| Crystal | Symmetry | System | Method | Result | experiment |
|---|---|---|---|---|---|
| trigonal AcScTeO6 | P312 | -1% uniaxial strain along [0001] | revTPSS | energy relative to the unstrained cell 0.633 meV/atom; uniaxial stress, positive in tension -1.048 GPa | - |
| CdThF6 | Fm-3m | - | HSE06 hybrid DFT | calculated smallest direct gap 8.220 eV; hole mass (harmonic mean over directions) 0.969 m_e; shear modulus (Hill average) 19.70 GPa; Young's modulus (Hill average) 53.50 GPa; elastic constant C11 142.4 GPa; elastic constant C12 22.77 GPa | - |
| monoclinic Ga2SeTe2 | Cc | - | evGW0@r2SCAN | calculated band gap 2.32 eV | Ga2SeTe2 (defect zincblende, vacancies without long-range order, F-43m): band gap 1.27 eV (optical transmission and reflectance) |
| tetragonal TiTa2W3 | P4/mmm | - | optB88-vdW | calculated band gap 0.00 eV | - |
| trigonal Hf2Sn3S10 | P-3m1 | - | r2SCAN+D3(BJ) | lattice constant a 3.647 Å; lattice constant c 29.62 Å; density 5.031 g/cm³; mean distance to the nearest neighbour 2.557 Å | - |
| monoclinic Ba3SrZn2Bi2Sb2 | Pm | - | r2SCAN meta-GGA | lowest optical phonon at the zone centre (negative if imaginary) 33.53 cm⁻¹ | - |
| tetragonal Cd5SSe3Te | I4mm | - | vdW-DF-cx | volume 23.0 Å³/atom | - |
| rhombohedral AuAg | R-3m | - | r2SCAN meta-GGA | transverse speed of sound in a polycrystal 1.361 km/s; elastic Debye temperature 177.0 K | - |